compound	space group	system	theory	result	experiment
CuSn3As5	Cm	-	r2SCAN+rVV10	calculated band-gap energy 0.00 eV	-
Ga2MgO6Si	P21/c, #14	-	r2SCAN	volume per atom 10.3 Å3/atom	-
Fe16Nb15Sb16	P-42m, #111	-	r2SCAN	density 8.42 g/cm³; energy relative to competing phases 49 meV per atom; cohesive energy of the solid 4.71 eV atom⁻¹; DOS at the Fermi level 0.24 per eV per atom	-
C2Mn6N	I41/amd, #141	-	r2SCAN+rVV10	maximum local moment m_max 3.01 Bohr magnetons; magnetic polarization J 0.00 T; absolute DOS spin polarization at E_F 0.00 %; energetic preference for ferromagnetism over the lowest-lying alternative ordering -86 meV per magnetic atom	-
CoO5ScZr	Pbca, #61	-	r2SCAN+U	formation energy from the elements -3.02 eV atom⁻¹	-
rhombohedral perovskite CuLaO3	-	-	r2SCAN+U	shear modulus G 71 GPa; tensile modulus 186 GPa	-
AgAuRu2Se5	R3m, #160	-	r2SCAN+rVV10	volume per atom 21.0 Å3/atom	-
AgAl15Cu4La5	I4, #79	no spin	r2SCAN	density 4.88 g/cm³; cohesive energy of the solid 4.18 eV atom⁻¹; DOS at the Fermi level 0.289 per eV per atom	-
In2O5Si	P21/c, #14	-	r2SCAN	formation energy from the elements -2.24 eV atom⁻¹	-
NNaO6Sb2Si2	R32, #155	-	r2SCAN	volume per atom 15.1 Å3/atom	-
ordered Cd0.2Zn0.8Te	I-4, #82	-	r2SCAN	shear modulus G 22 GPa; tensile modulus 58 GPa	-
AlIrMgNaO6	R3, #146	-	r2SCAN+rVV10	bulk elastic modulus 148 GPa	-
C3Mo2V2	C2/m, #12	-	PBEsol+DMFT at 600 K with a fixed double counting, paramagnetic	DMFT spectral gap in the paramagnetic state 0.0 eV; mass renormalisation factor within DMFT 1.17; electronic specific heat coefficient γ per formula unit from dynamical mean-field theory 10.5 mJ/(mol K²); maximum instantaneous local moment along a single axis (DMFT) 1.75 Bohr magnetons; largest PM-state long-lived site magnetic moment along one axis calculated with DMFT 0.10 Bohr magnetons	-
Co2Pd3	I4/mmm, #139	u: 6.3, double counting: fixed, kelvin: 600	PBEsol+DMFT at 600 K with U = 6.3 eV and a fixed double counting	share of the density of states projected onto magnetic ions at the poorer gap edge in dynamical mean-field theory (0 if there is no gap or a wide band sets it) 0.00 %	-
Fe3GaIn3MnO12	Cmcm, #63	-	r2SCAN+U	net magnetization 0.00 μ_B/atom	-
Ba3Mo2O7	I4/mmm, #139	-	r2SCAN	magnitude of the largest tight-binding hopping matrix element of the frontier d bands 0.422 eV; spread in frontier d-orbital energies ε_d 0.19 eV; energy width W of the d bands nearest the Fermi level 3.36 eV; dimensionality of the network of ions linked by large transfer integrals 2	-
CuFrSeTe3	P212121, #19	-	r2SCAN+rVV10	calculated band-gap energy 1.00 eV	-
Ti8C3N4	C2/m	-	r2SCAN	density 5.08 g/cm³; energy relative to competing phases 26 meV per atom; cohesive energy of the solid 6.80 eV atom⁻¹; DOS at the Fermi level 0.26 per eV per atom	-
YCoGe	Pnma	-	PBEsol	formation energy from the elements -0.72 eV atom⁻¹	-
Zn3MnVN4	Cmc21	-	r2SCAN	net magnetization 0.05 μ_B/atom	-
Al2BeO4	Fd-3m, #227	-	r2SCAN	volume per atom 8.1 Å3/atom	Al2BeO4 (Pnma): volume 8.14 Å³/atom (diffraction)
orthorhombic CaNbO3	-	-	PBEsol	formation energy from the elements -2.90 eV atom⁻¹	-
FeGaIr2	Cmcm, #63	-	r2SCAN	shear modulus G 94 GPa; tensile modulus 250 GPa	-
CoGeLiV(100)	F-43m, #216	-	r2SCAN	E_surf 1.28 J/m²	-